PBE+U run on Fe3CrO6 (space group R3) finished: theoretical band gap = 1.54 eV
DD-r2SCANH run on Ca1 Mg1 O4 Si1 (space group P-1, no. 2) finished: theoretical band gap = 8.42 eV
PBE0 run on LiMgF3 (space group C2/m) finished: theoretical band gap = 9.81 eV
HSE06 hybrid DFT run on Cl6 Na1 Ta1 (space group P4_2/m, no. 84) finished: theoretical band gap = 3.95 eV
HSE06 hybrid DFT run on B2 Ba1 F2 O3 (space group C2, no. 5) finished: theoretical band gap = 8.17 eV
HSE06 hybrid DFT run on Cu3Au-type Pd3Sn finished: theoretical band gap = 0.00 eV
DFT (PBE) run on Heusler Pd2TiIn finished: theoretical band gap = 0.00 eV
HSE06 hybrid DFT run on Li2CuTaSe4 (space group Pma2) finished: theoretical band gap = 2.78 eV
HSE06 hybrid DFT run on Cd1 F6 Si1 (space group R-3, no. 148) finished: theoretical band gap = 7.42 eV
HSE06 hybrid DFT run on ordered Ba0.5Sr0.5HfO3 (space group Pmc2_1, no. 26) finished: theoretical band gap = 5.44 eV
r2SCAN meta-GGA run on H1 Li4 N1 (space group I4_1/a, no. 88) finished: theoretical band gap = 2.47 eV
HSE06 hybrid DFT run on Ga2 Sr1 Te4 (space group Cccm, no. 66) finished: theoretical band gap = 1.06 eV; vs experiment: Ga2 Sr1 Te4 (I4/mcm): band gap = 0.93 eV (powder, 295 K, diffuse reflectance)
r2SCAN+rVV10 run on CuZnAlCrSe4 (space group C2) finished: theoretical band gap = 0.00 eV
GW (G0W0@HSE06) run on Cs3 F4 S2 Sb1 (space group P1, no. 1), start: HSE06 finished: theoretical band gap = 4.25 eV
r2SCAN+D4 run on VO(PO4)·H2O (space group P2_1, no. 4) finished: theoretical band gap = 2.11 eV
HSE06 hybrid DFT run on As4 Ru3 Te2 (space group P2_1/c, no. 14) finished: theoretical band gap = 1.54 eV
HSE06 hybrid DFT run on Cu2WSe4 (space group I-42m) finished: theoretical band gap = 1.94 eV
an optimally tuned hybrid with spin-orbit coupling run on ordered TlBr0.5Cl0.5 (space group Fm-3m, no. 225) finished: theoretical band gap = 2.49 eV
r2SCAN+rVV10 run on BeHCl (space group Cmc21) finished: theoretical band gap = 6.06 eV
r2SCAN meta-GGA run on Lu2BeB2C2 (space group Cmmm) finished: theoretical band gap = 0.00 eV
r2SCAN+U run on Na1 O8 V3 (space group P2_1/m, no. 11) finished: theoretical band gap = 2.00 eV
r2SCAN meta-GGA run on In4 Ir3 La1 (space group P4/mmm, no. 123) finished: theoretical band gap = 0.00 eV
HSE06 hybrid DFT run on F4 Mn1 Na1 (space group P2_1/c, no. 14) finished: theoretical band gap = 4.16 eV
r2SCAN+D3 run on Au1 Cu1 I2 (space group Cmme, no. 67) finished: theoretical band gap = 1.48 eV